DFT results

SSeW (R3m); SCAN; calculated band gap: 0.97 eV [measured: SSeW (R3m): optical gap 1.77 eV (film, 1 layer, 295 K, micro-photoluminescence peak)]
RbNaClI (P4mm), (110) surface, 9.7 Å film; HSE06@PBE; calculated band gap: 4.75 eV
wurtzite boron phosphide (10$\bar{1}$0), 5.5 Å slab; HSE06+D3(BJ); calculated band gap: 1.70 eV [measured: bulk BP (zinc blende, F-43m): band gap 2.0 eV]
Ag$_{2}$S (silver sulfide) (Cmcm), (010) facet, 10.4 Å slab; HSE06@PBE; calculated band gap: 2.51 eV [measured: bulk Ag2S (P21/c): band gap 1.0 eV (300 K)]
AlGaO$_{3}$ (0001) (R$\bar{3}$), 8.8 Å slab; DFT-PBE; calculated band gap: 3.75 eV [measured: AlGaO3 (alloy, R-3c): band gap 6.45 eV (film, XPS energy-loss onset)]
AsGaInSb (11$\bar{2}$0) (R3m), 4.4 Å slab; DFT-PBE; calculated band gap: 1.20 eV
Ge3SSeTe (Cm), (010) surface, 8.0 Å film; PW91; calculated band gap: 0.77 eV
tetrataenite (FeNi); WC; calculated band gap: 0.00 eV
γ-CuTi-type AgZr (110), 9.7 Å slab; DFT-PBEsol; calculated band gap: 0.00 eV
ScGa3O6 (R3); DFT-PBE; calculated band gap: 3.32 eV
Ge$_{2}$SiSn (11$\bar{2}$0) (P3m1), 6.2 Å slab, dangling bonds saturated with H; WC; calculated band gap: 1.92 eV
SnSi2Ge3 (P3m1), (11-20) surface, 4.1 Å film, hydrogen-capped; DFT-PBE; calculated band gap: 1.92 eV
B2 AgMg (Pm$\bar{3}$m); WC; calculated band gap: 0.00 eV [measured: band gap 0 eV (metallic, no gap)]
BrCl$_{5}$Cs$_{2}$PbSn (P4/mmm); DFT-HSE06; calculated band gap: 1.45 eV
MgBe2As2 (P-3m1), (11-20) surface, 3.8 Å film; DFT (LDA); calculated band gap: 1.70 eV
FeB-type lanthanum monosilicide (010) (Pnma), 4.0 Å slab; DFT-PBE; calculated band gap: 0.29 eV [measured: bulk LaSi (Pnma): band gap 0 eV (metallic, no gap)]